CuAl2-type Zr2Ni: theory against experiment

Transverse speed of sound. Experiment gives 1.801 km/s (tetragonal CuAl2-type, 300 K, ultrasonic sound velocity). Calculations give 1.84 km/s with LDA, 1.6 km/s with revPBE, 1.73 km/s with optB86b-vdW, 1.58 km/s with RPBE, 1.59 km/s with r2SCAN+rVV10, 1.5 km/s with vdW-DF2, 1.56 km/s with r²SCAN, 1.65 km/s with GGA-PBE, 1.78 km/s with vdW-DF-cx, 1.36 km/s with BLYP, 1.71 km/s with rev-vdW-DF2, 1.78 km/s with MS2, 1.57 km/s with r2SCAN+D4 and 1.79 km/s with GGA-PBEsol.

Lattice constant a. In the lab it is 6.477 Å, 6.487 Å (diffraction), 6.47 Å (CuAl2 type, X-ray diffraction) and 6.425 Å (tetragonal, X-ray diffraction). Calculations give 6.454 Å with vdW-DF3-opt2, 6.461 Å with rev-vdW-DF2, 6.482 Å with optB88-vdW, 6.413 Å with HSE, 6.372 Å with HSEsol, 6.537 Å with revPBE, 6.433 Å with vdW-DF-cx, 6.368 Å with LDA, 6.471 Å with r²SCAN, 6.423 Å with GGA-PBEsol, 6.433 Å with PBE0, 6.503 Å with GGA-PBE, 6.522 Å with BEEF-vdW and 6.452 Å with MS2.

Debye temperature. Experiment gives 240 K (polycrystal, calorimetric, relaxation calorimetry), 221 K (calorimetric, ac calorimetry), 198 K (single crystal, from elastic constants, pulse-echo-overlap elastic constants at 4.2 K) and 216 K (CuAl2 type). Calculations give 192 K with r²SCAN, 192 K with r2SCAN+D4, 227 K with GGA-PBEsol, 205 K with BEEF-vdW, 237 K with LDA, 214 K with rVV10, 223 K with MS2, 195 K with RPBE, 196 K with r2SCAN+rVV10, 183 K with vdW-DF2, 179 K with LAK, 206 K with GGA-PBE, 198 K with revPBE and 226 K with vdW-DF-cx.

Bulk modulus. Experiment gives 119 GPa (CuAl2 (C16) type, extrapolated to 0 K). Calculations give 118 GPa with BEEF-vdW, 112 GPa with LAK, 127 GPa with vdW-DF3-opt2, 111 GPa with BLYP, 112 GPa with PET-OMAD, Reuss's bound at 300 K, on a structure that the potential relaxed and DFT didn't, 124 GPa with r2SCAN+D4, 130 GPa with GGA-PBEsol, 130 GPa with revTPSS, 123 GPa with r²SCAN, 120 GPa with GGA-PBE, 129 GPa with vdW-DF-cx, 126 GPa with rev-vdW-DF2, 127 GPa with r2SCAN+D3 and 139 GPa with LDA.

Volume. Experiment gives 18.32 Å³/atom (diffraction) and 18.47 Å³/atom (diffraction). Calculations give 18.3 Å³/atom with r²SCAN, 18.29 Å³/atom with PET-OMATPES (a learned potential that was trained on r2SCAN), at its own relaxed structure and not DFT's, 18.3 Å³/atom with HSE12s, 18.92 Å³/atom with RPBE, 18.7 Å³/atom with MACE-MPA-0 (machine-learned potential), 18.27 Å³/atom with HSE, 18.45 Å³/atom with GGA-PBE, 18.25 Å³/atom with PBE0, 17.44 Å³/atom with revPBE+D3, 17.15 Å³/atom with LDA, 18.63 Å³/atom with BEEF-vdW, 17.69 Å³/atom with GGA-PBEsol, 17.75 Å³/atom with HSEsol and 18.36 Å³/atom with HISS+SOC.

C66. Experiment gives 9.66 GPa (single crystal, 293 K). Calculations give 11.3 GPa with LDA, 7.9 GPa with LAK, 12.8 GPa with revTPSS, 7.4 GPa with GGA-PBE, 9.8 GPa with vdW-DF-cx, 4.4 GPa with r2SCAN+D3, 4.9 GPa with r²SCAN, 8.3 GPa with rev-vdW-DF2, 10.2 GPa with PBE+D3, 8.6 GPa with vdW-DF3-opt2, 9.9 GPa with GGA-PBEsol, 5.5 GPa with vdW-DF2, 8.7 GPa with optB86b-vdW and 7.7 GPa with BEEF-vdW.

C11. Experiment gives 159 GPa (CuAl2 (C16) type) and 154.77 GPa (single crystal, 293 K). Calculations give 165 GPa with r²SCAN, 158 GPa with BEEF-vdW, 172 GPa with vdW-DF3-opt2, 160 GPa with GGA-PBE, 178 GPa with GGA-PBEsol, 170 GPa with r2SCAN+rVV10, 176 GPa with vdW-DF-cx, 174 GPa with MS2, 147 GPa with LAK, 178 GPa with revTPSS, 190 GPa with LDA, 181 GPa with revPBE+D3, 147 GPa with BLYP and 150 GPa with RPBE.

Longitudinal speed of sound. In the lab it is 4.3 km/s (tetragonal CuAl2-type, 300 K, ultrasonic sound velocity). Calculations give 4.5 km/s with r2SCAN+D4, 4.57 km/s with rVV10, 4.49 km/s with r²SCAN, 4.63 km/s with vdW-DF-cx, 4.52 km/s with r2SCAN+rVV10, 4.49 km/s with GGA-PBE, 4.73 km/s with LDA, 4.6 km/s with optB86b-vdW, 4.62 km/s with MS2, 4.59 km/s with vdW-DF3-opt2, 4.39 km/s with RPBE, 4.63 km/s with GGA-PBEsol, 4.66 km/s with revPBE+D3 and 4.52 km/s with r2SCAN+D3.

C33. Experiment gives 144.8 GPa (single crystal, 293 K) and 147 GPa (CuAl2 (C16) type). Calculations give 181 GPa with revPBE+D3, 167 GPa with rev-vdW-DF2, 187 GPa with LDA, 148 GPa with RPBE, 168 GPa with vdW-DF3-opt2, 138 GPa with BLYP, 138 GPa with vdW-DF2, 159 GPa with GGA-PBE, 172 GPa with MS2, 160 GPa with r²SCAN, 162 GPa with r2SCAN+D4, 175 GPa with GGA-PBEsol, 174 GPa with PBE+D3 and 156 GPa with BEEF-vdW.